Computed values

MgTi4Co5 (space group P4/mmm, tetragonal) by DFT (r2SCAN) => formation enthalpy -0.32 eV per atom
Cu3In2GaSe6 (space group C2, monoclinic), rhodium on the copper site by the study of a defect (r²SCAN, along one configuration coordinate) => full width at half maximum of the defect emission at 300 K 0.21 eV, Huang-Rhys factor of the defect 10.6
Hg15Cd16CoO16Se16 (space group P1, triclinic) by DFT (r2SCAN) (remark: the magnetic order is undecided) => maximum local magnetic moment 2.26 μ_B, μ_0M_s 0.03 T, energy by which FM order is favored over the best competing order -1 meV per magnetic atom
Zn4ZrTi5O16 (space group Cm, monoclinic) by r²SCANh => V/N 11.1 Å³ per atom
orthorhombic BaSi2 (space group Pnma, orthorhombic) by hybrid DFT (HSE06) => calculated smallest direct band-gap energy E_g,dir 1.37 eV, calculated E_gap with SO coupling 1.25 eV, theoretical density 3.68 g/cm³, decomposition energy (negative if stable) -23 meV atom⁻¹ [measured: band gap 1.3 eV (orthorhombic BaSi2 type, 300 K, indirect), density 3.68 g/cm³ (orthorhombic BaSi2 type); BaSi2 (Pnma): smallest direct gap 1.39 eV (film, 500 nm, 295 K, direct absorption edge from photocurrent spectrum)]
HfAu2 (space group I4/mmm, tetragonal) by DFT (PBEsol) => incompressibility 177 GPa
Li2BaSiTe4 (space group I-42m, tetragonal) by hybrid DFT (HSE06) => V/N 31.6 Å³ per atom
InCrO3 (space group R3c, rhombohedral) by r²SCAN+rVV10 => maximum local magnetic moment 2.41 μ_B, μ_0M_s 0.00 T, energy by which FM order is favored over the best competing order -2 meV per magnetic atom [measured: InCrO3 (Pnma): ordered moment 2.5 μB (for Cr, 1.5 K, neutron powder diffraction)]
Hg3Cd8OsTe12 (space group P1, triclinic) by hybrid DFT (HSE06) => calculated VBM–CBM gap 0.63 eV
AgNO3 (space group R-3c, rhombohedral) by hybrid DFT (HSE06) => HSE06 conduction-band complexity factor 2, minimum eigenvalue of the electron effective mass tensor at the HSE06 level 1.29 m_e, maximum eigenvalue of the electron effective mass tensor at the HSE06 level 8.85 m_e, minimum same-k energy spacing from the lowest conduction band to the next near the conduction band minimum in HSE06 0.00 eV, assured HSE06 conduction-band complexity factor 1.9, assured electron DOS mass m_de calculated with the HSE06 hybrid functional 2.54 m_e
ordered Cd0.2Zn0.8Se (space group I-4m2, tetragonal) by DD-r²SCANH with spin-orbit coupling => calculated VBM–CBM gap 2.41 eV [measured: Cd0.2Zn0.8Se (alloy, zincblende, F-43m): band gap 2.37 eV (film, 300 K, spectroscopic ellipsometry)]
Ni3Cu2Al (space group P-3m1) by DFT (r2SCAN) => incompressibility 188 GPa
cubic perovskite PbHfO3(210) surface by DFT (r2SCAN) (remark: perhaps lowered by a distortion) => surface formation energy 1.04 J m-2
FeCoNi2 (space group P4/mmm, tetragonal) by DFT (r2SCAN) => modulus of rigidity 88 GPa, Young's modulus of elasticity 230 GPa
Nd8Cr7OsO24 (space group P-1) by r²SCAN+U (remark: 4f moments left out) => maximum local magnetic moment 2.39 μ_B, μ_0M_s 0.05 T, energy by which FM order is favored over the best competing order -37.7 meV per magnetic atom
CaH(BH4) (space group Pmn21, orthorhombic) by G₀W₀@r²SCAN => bandgap calculated with G0W0 6.24 eV
YS2 (space group C2/m), (201) surface by DFT (r2SCAN) => IP 6.21 eV
Ba16Hf7ZrO32 (space group P4/mmm, tetragonal) by PBE0 => magnetic moment 0.00 μ_B/atom
BePbP2(112) surface (space group I-42d, tetragonal) by DFT (r2SCAN) => surface formation energy 0.63 J m-2
Pd3Te8(10-10) surface (space group R-3, rhombohedral) by DFT (r2SCAN) => work function 4.77 eV
Ba4Ru6O19 (space group I23, cubic) by DFT (r2SCAN) => calculated VBM–CBM gap 0.50 eV
Zr2Zn2In (space group P4/mbm) by DFT (r2SCAN) => Wulff-averaged surface energy 1.59 J m-2, Wulff area fraction of the main facet family 31 %, Wulff shape flatness 1, elongation of the equilibrium crystal shape 1.06, sphericity of the equilibrium crystal shape 0.96, formation energy at a particle size of 5 nm -0.132 eV per atom
Ca3La2Ag2ZrF18 (space group P3), no spin by PBE0 => V/N 13.9 Å³ per atom
LiInS2 (space group R-3m, rhombohedral) by r²SCAN+rVV10 => V/N 18.5 Å³ per atom [measured: LiInS2 (Pna21): volume 22.43 Å³/atom (diffraction)]